{"formula": "RhIn3", "sg": "P63/mmc, no. 194", "xc": "DFT-PBEsol", "formation energy [eV per atom]": -0.17}
{"formula": "Ba3SbN", "sg": "P63/mmc, no. 194", "xc": "DFT-r2SCAN", "atomic volume [Å³ per atom]": 33.6}
{"formula": "Hg3V2O6", "sg": "P-1", "xc": "DFT-r2SCAN", "shear modulus G [GPa]": 16, "modulus of elasticity [GPa]": 42}
{"formula": "Nb3TeI7", "sg": "P63mc, no. 186", "xc": "r2SCAN+D4", "net magnetic moment μ [μB per atom]": 0.00}
{"formula": "BaTeF6", "sg": "P212121, no. 19", "xc": "r2SCAN+rVV10", "shear modulus G [GPa]": 24, "modulus of elasticity [GPa]": 62}
{"formula": "Sc2O", "sg": "I41/amd, no. 141", "xc": "DFT-r2SCAN", "λep⟨(ħω)²⟩ in r²SCAN, including any correction for spin–orbit coupling [meV²]": 292, "logarithmic average phonon frequency ω_log in r2SCAN, including any spin-orbit correction [meV]": 27.0, "μ₀H_c(0 K) [mT]": 0}
{"formula": "Au3TaTe4(1 1 1) surface", "sg": "P-43m, no. 215", "xc": "r2SCAN+rVV10", "specific surface energy [J/m2]": 0.52}
{"formula": "Na2Mg3F8", "sg": "C2/m", "case": "(31-1) surface", "xc": "r2SCAN+rVV10", "specific surface energy [J/m2]": 0.61}
{"formula": "stannite Cu2CdSiTe4", "case": "temperature: 300, bands: hse06, carriers: holes, doping: 19", "xc": "phonons at Γ and the response to a field (r2SCAN)", "static dielectric constant used in AMSET": 12.7, "effective energy of the polar optical phonons [meV]": 19}
{"formula": "RbAlV3O8", "sg": "Cm, no. 8", "xc": "r2SCAN+U", "incompressibility [GPa]": 165}
{"formula": "Bi2MoO6", "sg": "Pca21", "xc": "DFT-r2SCAN", "shear modulus G [GPa]": 46, "modulus of elasticity [GPa]": 103}
{"formula": "PtNbO2", "sg": "P-6m2, no. 187", "xc": "DFT-r2SCAN", "density [g/cm^3]": 11.06, "E_compound − E_competing phases [meV/atom]": 392, "E_coh per atom [eV per atom]": 6.24, "Fermi-level density of states [per eV per atom]": 0.11}
{"formula": "HfTi3TaN5", "sg": "Imm2", "xc": "DFT-r2SCAN", "net magnetic moment μ [μB per atom]": 0.00}
{"formula": "LiCuS2", "sg": "Pnnm", "xc": "DFT-HSE06", "calculated smallest direct gap [eV]": 1.57}
{"formula": "sodium fluoride", "sg": "P63/mmc, no. 194", "case": "temperature: 300", "xc": "DFT-r2SCAN", "LTC in the direction of easiest heat flow at room temperature from the phonon Boltzmann equation at the r2SCAN level [W/mK]": 9.12, "isotopically pure average lattice thermal conductivity at room temperature (r2SCAN, BTE) [W/mK]": 8.81, "τ_4ph⁻¹/τ_tot⁻¹ for heat-carrying modes (r2SCAN-BTE, T = 300 K) [%]": 23.7, "κ-weighted median phonon MFP (r2SCAN, BTE, 300 K) [nm]": 9.9, "aa component of the lattice thermal conductivity tensor at room temperature (BTE with r2SCAN force constants) [W/mK]": 9.12, "lattice thermal conductivity along the b axis at room temperature (BTE, r2SCAN) [W/mK]": 9.12, "experimental value": "NaF (cubic, Fm-3m): thermal conductivity = 22 W/(m K) (single crystal, 250 K)"}
{"formula": "Y2Hg9Ge4F24", "sg": "P-1", "case": "wavelength: 633, thickness: 10", "xc": "r2SCAN+D4, for the best-conducting or the mean polarisation", "lowest plasmon energy for the most conductive or the average polarisation [eV]": 4.30}
{"formula": "ScRh(BO3)2", "sg": "R-3", "xc": "DFT-r2SCAN", "proportion of the positive part of the thermal expansion coefficient α at room temperature cancelled by phonons with Grüneisen parameter γ < 0, from the r2SCAN functional [%]": 4, "mean linear thermal expansion coefficient at room temperature within the full quasi-harmonic approximation (r2SCAN) [ppm/K]": 4.5}
{"formula": "BeGeN2", "sg": "P-4m2, no. 115", "case": "temperature: 300", "xc": "DFT-r2SCAN", "LTC in the direction of easiest heat flow at room temperature from the phonon Boltzmann equation at the r2SCAN level [W/mK]": 140.61, "isotopically pure average lattice thermal conductivity at room temperature (r2SCAN, BTE) [W/mK]": 160.64, "τ_4ph⁻¹/τ_tot⁻¹ for heat-carrying modes (r2SCAN-BTE, T = 300 K) [%]": 2.0, "κ-weighted median phonon MFP (r2SCAN, BTE, 300 K) [nm]": 140.9, "aa component of the lattice thermal conductivity tensor at room temperature (BTE with r2SCAN force constants) [W/mK]": 140.61, "lattice thermal conductivity along the b axis at room temperature (BTE, r2SCAN) [W/mK]": 140.61}
{"formula": "Pt6AsS11", "sg": "P2/m", "xc": "DFT-HSE06", "calculated band gap Eg [eV]": 0.00}
{"formula": "TaNbSiTe4", "sg": "P21/c", "case": "temperature: 300", "xc": "Boltzmann equation in r2SCAN+rVV10", "average κL at room temperature (BTE, r2SCAN) [W/mK]": 11.94, "κ_lat along the lowest-conductivity axis (T = 300 K, BTE, r²SCAN) [W/mK]": 1.21, "κL,max/κL,min (r2SCAN+vdW, 300 K)": 14.4, "mean fractional phonon linewidth ⟨Γ/ω⟩ at room temperature from vdW-corrected r²SCAN [%]": 0.7, "proportion of κL due to wave-like phonon tunnelling at room temperature (Boltzmann equation, r2SCAN) [%]": 1.00}
{"formula": "WMoSe2S2", "sg": "P-6m2, no. 187", "xc": "HSE06+D3", "calculated smallest direct gap [eV]": 1.72, "density [g/cm^3]": 7.82, "E_compound − E_competing phases [meV/atom]": 11, "experimental value": "WMoSe2S2 (alloy, P63/mmc): optical gap = 1.74 eV (nanostructure, UV-Vis absorbance)"}
{"formula": "Ba2PtIn2BiAs2(10-13) surface", "sg": "P3m1, no. 156", "xc": "r2SCAN+rVV10", "specific surface energy [J/m2]": 0.71}
{"formula": "triclinic La2W2O9", "xc": "AMSET (on r2SCAN's bands)", "electron mobility in the photodiode [cm² V⁻¹ s⁻¹]": 1.2, "hole drift mobility in the photodiode [cm² V⁻¹ s⁻¹]": 2.0}
{"formula": "molybdenum sulfide selenide", "sg": "P63mc, no. 186", "xc": "HSE06+D3", "calculated band gap Eg [eV]": 1.10, "experimental value": "MoSeS (P3m1): optical gap = 1.78 eV (film, 1 layer, 0 K, photoluminescence of the neutral exciton)"}
{"formula": "Ti3Co2Cd", "sg": "Fd-3m, no. 227", "xc": "DFT-r2SCAN", "calculated band gap Eg [eV]": 0.00}
{"formula": "CaGaN", "sg": "P4/nmm, no. 129", "xc": "DFT-r2SCAN", "imaginary part of the interband dielectric function averaged over 800–2500 nm": 8.8, "volume-normalized absorption cross-section of a small spherical particle in water, averaged over λ = 700–1350 nm [μm² per μm³]": 6.6, "volume-normalized absorption cross-section of a small spherical particle in water, averaged over λ = 400–700 nm [μm² per μm³]": 27.8}
{"formula": "Mg2PtGa", "sg": "F-43m, no. 216", "xc": "DFT-r2SCAN", "reflectivity difference ΔR between polarisations at λ = 633 nm [points]": 0}
{"formula": "MnP-type rhodium germanide", "case": "spin-orbit: if heavy", "xc": "anisotropic Eliashberg theory in r2SCAN", "anisotropic Eliashberg Tc (r2SCAN, with any spin-orbit correction) [K]": 2.4}
{"formula": "barium hexafluoropalladate", "sg": "R-3m, no. 166", "xc": "DFT-r2SCAN", "density [g/cm^3]": 5.13, "E_compound − E_competing phases [meV/atom]": -194, "E_coh per atom [eV per atom]": 4.04}
{"formula": "Si5As2", "sg": "Cmcm", "xc": "a learned potential, at 300 K with vibrations, on a structure that the potential relaxed and DFT didn't", "finite-temperature volume V at room temperature (MLIP, vibrations included) [Å³ per atom]": 21.39}
{"formula": "Sr2Pt(1 1 0) surface", "sg": "I4/mcm, no. 140", "xc": "DFT-r2SCAN", "workfunction [eV]": 2.54}
{"formula": "YPS", "sg": "Pnma, no. 62", "case": "temperature: 300", "xc": "Boltzmann equation in PET-MAD, on a structure that the potential relaxed and DFT didn't", "average κL at room temperature (MLIP, BTE) [W/mK]": 6.02, "largest principal value of the lattice thermal conductivity tensor at room temperature (machine learning interatomic potential, phonon BTE) [W/mK]": 8.53, "smallest principal value of the MLIP-based BTE lattice thermal conductivity tensor at room temperature [W/mK]": 3.39, "anisotropy factor κ_lat(max)/κ_lat(min) at room temperature from the BTE with MLIP force constants": 2.51, "Tr(κL)/3 of the isotope-pure crystal at room temperature from the phonon Boltzmann equation with an ML interatomic potential [W/mK]": 6.05, "mean relative phonon linewidth at room temperature (BTE, machine-learning potential) [%]": 1.01}